Simulation summary

Formula & Space group & Case & experiment & Method & Remark & Result \\
\hline
Fe2NiB & Pnma & (100) surface, 7.9 Å film & - & PBEsol+DMFT & - & maximum PM-phase persistent d-shell moment 2.380 μ_B; largest unscreened (instantaneous) d-shell local moment 2.641 μ_B \\
Sc$_{2}$GeS & R$\bar{3}$m, No. 166 & (10$\bar{1}$0) surface plane, 6.4 Å slab & - & hybrid DFT (HSE06) & - & computed E$_{gap}$ 0.0 eV \\
Ir4Zn5 & I4/mmm & (110) surface, 22.5 Å film & - & DFT (r2SCAN) & - & mean nearest-neighbour distance 2.606 Å; slab thickness between the outermost nuclei 21.28 Å; min. internuclear distance 2.493 Å \\
AlCu$_{2}$Pt & C2/m, No. 12 & - & - & r2SCAN+SOC & - & DOS within ~0.4 eV of E$_{F}$ 0.297 states/eV per atom \\
La6Ir2PtNi & R3 & neutral Ir vacancy (next to 6 La and 1 Ni), 30-atom cell & - & DFT (r2SCAN) & - & average displacement of first-nearest-neighbor atoms away from the defect site 0.091 Å; maximum change in position of a host atom 0.137 Å \\
MnFe2Ni3 & P4/mmm & - & - & DFT (PBEsol) & - & DOS within ~0.2 eV of E$_{F}$ 1.025 states/eV per atom; spin polarization near E$_{F}$ 25.57 %; maximum atom-resolved spin moment 2.514 μ_B \\
TaMg$_{2}$N$_{3}$ & C2/m, No. 12 & Sn$_{Ta}$, 1 out of 6 & - & DFT (r2SCAN) & - & substitution energy 6.0 eV \\
Ni$_{2}$Ti$_{6}$N & C2/m, No. 12 & (100) surface plane, 15.1 Å slab & - & DFT (LDA) & - & DOS within ~0.2 eV of E$_{F}$ 1.127 states/eV per atom \\
Ga$_{5}$InAs$_{4}$Sb$_{2}$ & Pmm2, No. 25 & Si$_{Ga}$ (site 3 of 5), 1 out of 10 & - & DFT (r2SCAN) & - & a 4.201 Å; lattice parameter b 4.171 Å; cell length c 17.65 Å; mean distance between the dopant and its 4 nearest neighbours 2.507 Å; volumetric strain based on volume per atom 0.457 % \\
Rh$_{2}$B & Pnnm, No. 58 & (001) surface plane, 7.9 Å slab & - & hybrid DFT (HSE06) & - & computed E$_{gap}$ 0.0 eV \\
CuNi$_{2}$Co$_{7}$ & P3m1, No. 156 & Ru$_{Co}$ (site 4 of 7), 14.3% Ru doping & - & DFT (PBEsol) & - & DOS within ~0.4 eV of E$_{F}$ 1.059 states/eV per atom; spin polarization near E$_{F}$ -42.37 %; net magnetic moment of the simulation cell (spin only) 10.42 μ_B; maximum atom-resolved spin moment 1.702 μ_B \\
Mo$_{14}$WTa & P4/mmm, No. 123 & V$_{Mo}^{0}$ (site 1 of 5), supercell size: 32 atoms & - & DFT (r2SCAN) & - & average displacement of first-nearest-neighbor atoms away from the defect site -0.005 Å; maximum change in position of a host atom 0.032 Å \\
GaZr$_{4}$PN$_{2}$ & P$\bar{6}$m2, No. 187 & Ga$_{N}^{0}$, 32-atom host supercell, chemical potentials taken from the elemental phases & - & DFT (PBEsol) & - & energy of formation 5.5 eV \\
Lu2Ni2In & - & (100) film, about 7 Å thick, with La for the outermost Lu & - & hybrid DFT (HSE06) & - & DOS within ~0.2 eV of E$_{F}$ 0.425 states/eV per atom \\
Sr2PtPd3Si4 & C222 & Ag substituting for Pd (4-fold site), 1 in 9 & - & DFT (r2SCAN) & - & a 6.056 Å; lattice parameter b 6.059 Å; cell length c 10.14 Å; mean distance between the dopant and its 4 nearest neighbours 2.561 Å; volumetric strain based on volume per atom 0.582 % \\
TiTaCr4 & F-43m & neutral Ti vacancy, 24-atom cell & - & DFT (r2SCAN) & - & average displacement of first-nearest-neighbor atoms away from the defect site -0.020 Å; maximum change in position of a host atom 0.030 Å \\
Ti3SiO8 & Cm & neutral O vacancy (site 3 of 8), 36-atom cell, from the pure elements & - & vdW-DF-C09 & doubtful: it includes the strain energy of another functional's geometry & energy of formation 6.4 eV \\
Zn$_{3}$AuMg$_{2}$ & R$\bar{3}$m, No. 166 & Cu$_{Mg}$, 1 out of 8 & - & hybrid DFT (HSE06) & doubtful & DOS within ~0.4 eV of E$_{F}$ 0.190 states/eV per atom \\
CoFeLa$_{2}$Ge$_{4}$ & Pm, No. 6 & - & - & DFT (r2SCAN) & - & DOS within ~0.4 eV of E$_{F}$ 0.595 states/eV per atom; spin polarization near E$_{F}$ -14.75 %; maximum atom-resolved spin moment 2.020 μ_B \\
MnV$_{2}$Br$_{6}$ & C2/m, No. 12 & freestanding sheet, 1-layer slab & - & optB86b-vdW & not the ground state & ionization potential (IP) 4.7 eV \\
Cd5Zn3S3Se5 & P3m1 & As substituting for S (site 1 of 3), 1 in 9 & - & r2SCAN+rVV10 & - & substitution energy 2.3 eV \\
Sc4RhPd2Au & R-3m & (10-10) surface, 6.7 Å film & - & DFT (r2SCAN) & - & mean nearest-neighbour distance 2.688 Å; slab thickness between the outermost nuclei 5.338 Å; min. internuclear distance 2.595 Å \\
BiAlCd$_{2}$O$_{6}$ & R3, No. 146 & V$_{Bi}^{0}$, supercell size: 40 atoms & - & r2SCAN0 & - & computed largest energy gap near the Fermi level 1.638 eV; computed occupied-unoccupied gap 1.638 eV; net magnetic moment of the simulation cell (spin only) 5 μ_B; maximum atom-resolved spin moment 0.753 μ_B \\
1T-ZrTe$_{2}$ & - & Ti$_{Zr}$, 11.1% Ti doping & - & rev-vdW-DF2 & - & DOS within ~0.4 eV of E$_{F}$ 0.370 states/eV per atom \\
Zr3Ti5Si4 & Pm & - & - & PET-OMat-S (machine-learned potential) & - & E$_{form}$ -0.7 eV/atom \\
Al$_{2}$Ag$_{2}$Ba & P4/nmm, No. 129 & - & - & PET-OMat-S (machine-learned potential) & - & C$_{44}$ 19.81 GPa; VRH Poisson's ratio 0.403; longitudinal wave velocity of the polycrystalline aggregate 3.331 km s⁻¹; speed of sound (shear waves, polycrystal) 1.345 km s⁻¹; elastic Debye temperature θ$_{D}$ 157.1 K \\
Cs$_{2}$GeBr$_{3}$Cl$_{2}$I & Cm, No. 8 & - & - & PET-OMat-S (machine-learned potential) & - & bulk modulus 8 GPa \\
Ni$_{3}$Co$_{2}$As$_{2}$ & Ibam, No. 72 & - & - & PET-OMat-S (machine-learned potential) & - & atomic volume 12 Å3/atom \\
Hg$_{2}$Cd$_{3}$Se$_{2}$Te$_{3}$ & Cm, No. 8 & vanadium atom occupying a cadmium lattice site (next to 4 Te), 1 out of 9 & - & DFT (LDA) & doubtful: the moment doesn't fit the electron count, so bands are partly filled on this k-mesh & net magnetic moment of the simulation cell (spin only) 2.75 μ_B; maximum atom-resolved spin moment 2.839 μ_B \\
La$_{6}$As$_{2}$P$_{3}$Se & P$\bar{1}$, No. 2 & V$_{P}^{0}$ (site 1 of 2), 36-atom host supercell, chemical potentials taken from the elemental phases & - & DFT (r2SCAN) & - & energy of formation 4.3 eV \\
BaMn2Bi2 & I4/mmm & - & ordered moment 3.83 μB (ThCr2Si2-type, single crystal, for Mn, 4 K, single-crystal neutron diffraction) & HSEsol & not the ground state & DOS within ~0.2 eV of E$_{F}$ 0.312 states/eV per atom; spin polarization near E$_{F}$ -17.89 %; maximum atom-resolved spin moment 4.501 μ_B \\
Au$_{2}$AgCsSe$_{2}$ & C2/m, No. 12 & V$_{Au}^{0}$, supercell size: 36 atoms & - & DFT (r2SCAN) & - & computed occupied-unoccupied gap 0.000 eV \\